DFT results

Measurements on Al2O3 (P63/mmc) find a = 5.63 Å (χ) and a density of 3.35 g/cm³ (χ). When aluminum oxide in P63/mmc is calculated with r2SCAN, the lattice constant a is 3.007 Å, the lattice constant c is 11.52 Å, the density is 3.756 g/cm³, the mean distance to the nearest neighbour is 1.864 Å, the shortest distance from Al to its first shell of neighbours is 1.736 Å and the longest distance from Al to its first shell of neighbours is 1.974 Å.

When Zn2InPN4 in I-4 is calculated with AM05 (remark: doubtful), the hole mass (harmonic mean over directions) is 0.970 m_e.

When Sc2GaN3 in Immm is calculated with vdW-DF-cx, the calculated smallest direct gap is 1.660 eV.

When Zr3Ag2PdAl3 in P-62m is calculated with PBEsol, the elastic constant C33 is 184.3 GPa, the elastic constant C44 is 88.23 GPa, the Poisson's ratio (Hill average) is 0.297, the longitudinal speed of sound in a polycrystal is 5.551 km/s, the transverse speed of sound in a polycrystal is 2.981 km/s and the elastic Debye temperature is 378.5 K.

We ran optB86b-vdW on Ga4BSb5 in R3m (on the lattice of Al4BSb5) and found that its density of states within about 0.2 eV of the Fermi level is 0.040 states/eV per atom.

When YLuH4 in P4/nmm (SL with (m, n) = (2, 2)) is calculated with PBEsol, the formation energy is -0.8 eV per atom.

When AgNCO in Cmcm (+1.6% biaxial strain in the (010) plane, other dimensions held) is calculated with HSE06+D3 (remark: doubtful: it relaxed to a cell whose proportions differ from the given one's by over 8%), the calculated smallest direct gap is 3.739 eV, the energy relative to the unstrained cell is 0.370 meV/atom and the mean in-plane stress, positive in tension is 0.560 GPa.

When Zr4C2TeSe in P-6m2 is calculated with HSE06, the density of states within about 0.2 eV of the Fermi level is 0.183 states/eV per atom.

When ordered Cs0.2Rb0.8F in C2/m is calculated with HSE06+BSE, the binding energy of the lowest direct exciton is 1.234 eV, the energy of the lowest bright exciton is 6.408 eV and the refractive index at 589 nm with excitons is 1.506.

When SiSSe in C2/m ((001) in-plane biaxial strain of -4.5%) is calculated with vdW-DF3-opt1 (remark: doubtful: it relaxed to a cell whose proportions differ from the given one's by over 8%), the energy relative to the unstrained cell is 27.76 meV/atom and the mean in-plane stress, positive in tension is -4.251 GPa.

When Ti2NbNi in P4/mmm is calculated with HSE06, the calculated band gap is 0.0 eV.

When Pt4Pd3Si in I4/mmm (under +1.12% shear between [110] and [001]) is calculated with PET-OMat-S (machine-learned potential) (remark: without LO-TO splitting), the highest zone-center phonon frequency is 241 cm⁻¹.

We ran SG4 on ScMoC2 in P63/mmc and found that its calculated band gap is 0.0 eV.

We ran r2SCAN on In2NP in P3m1 (+1.5% biaxial strain in the (0001) plane) and found that its energy relative to the unstrained cell is 4.133 meV/atom and its mean in-plane stress, positive in tension is 2.061 GPa.

When cadmium(II) oxide in Pm-3n is calculated with LDA, the lowest optical phonon at the zone centre (negative if imaginary) is 44.29 cm⁻¹.

We ran PBEsol on Mg2HfO4 in Fd-3m (at 4 GPa) and found that its calculated band gap is 4.5 eV.

We ran HSE06 on ordered TaMoSe2.5Te1.5 in P3m1 and found that its net magnetic moment is 0.1 μB per atom.

We ran PBEsol on BaPdInAl2 in I4mm and found that its volume is 23 Å³ per atom.

When MgScCu in I4mm is calculated with optPBE-vdW (remark: without LO-TO splitting), the highest zone-center phonon frequency is 243 cm⁻¹.

When WSSe in P3m1 is calculated with r2SCAN+D3(BJ), the density is 8.505 g/cm³, the mean distance to the nearest neighbour is 2.457 Å, the lattice constant a is 3.230 Å and the mean distance from the W site to its 6 nearest neighbours is 2.467 Å.

When Nb2RuAl3 in P63/mmc is calculated with MACE-MPA-0 (machine-learned potential), the lowest optical phonon at the zone centre (negative if imaginary) is 72.85 cm⁻¹.

We ran r2SCAN+rVV10 on Na2IrNi in R3m and found that its formation energy is 0.4 eV per atom.

We ran r2SCAN+D3(BJ) on CaSc2ZrO6 in R3 and found that its lowest optical phonon at the zone centre (negative if imaginary) is 179.1 cm⁻¹, its mean electronic relative permittivity is 4.178, its long-wavelength refractive index (mean over directions) is 2.044 and its birefringence (extraordinary less ordinary index) is -0.068.

In the lab, AlAsO4 (low-quartz type, P3121) shows a bulk modulus of 36 GPa (single crystal, single-crystal X-ray diffraction in diamond-anvil cell). We ran PBEsol on aluminium arsenate in Cmmm and found that its bulk modulus is 221 GPa.

When YScAgIn in F-43m is calculated with SevenNet-l3i5 (machine-learned potential) (remark: without LO-TO splitting), the highest zone-center phonon frequency is 130 cm⁻¹.

As measured, unstrained GaP (F-43m) has a volume of 20.24 Å³/atom (diffraction). When wurtzite gallium(III) phosphide ((11-20) in-plane biaxial strain of +1.5%) is calculated with r2SCAN, the volume is 21 Å³ per atom.

When ZrMoS4 in Pm is calculated with HSE06+D3(BJ), the lowest optical phonon at the zone centre (negative if imaginary) is 121.6 cm⁻¹.

We ran LDA on ordered Sr0.75Ca0.25O in Pm-3m (uniaxially strained by +1% along [001]) and found that its volume is 16 Å³ per atom.

When BaYB2O6 in R-3 (on the lattice of BaScB2O6) is calculated with PBEsol+U, the calculated band gap is 0.0 eV.

When CaAuZn2Sn in I4mm is calculated with LAK (remark: doubtful: it includes the strain energy of another functional's geometry), the formation energy is -0.3 eV per atom.

We ran SCAN+rVV10 on Zr2CoNi in P21/m ((001) biaxial strain, ε_∥ = +1%, ε_⊥ = 0) and found that its density of states within about 0.2 eV of the Fermi level is 0.827 states/eV per atom.

We ran r2SCAN on YCo2SiSb in I4mm and found that its net magnetic moment is 0.3 μB per atom.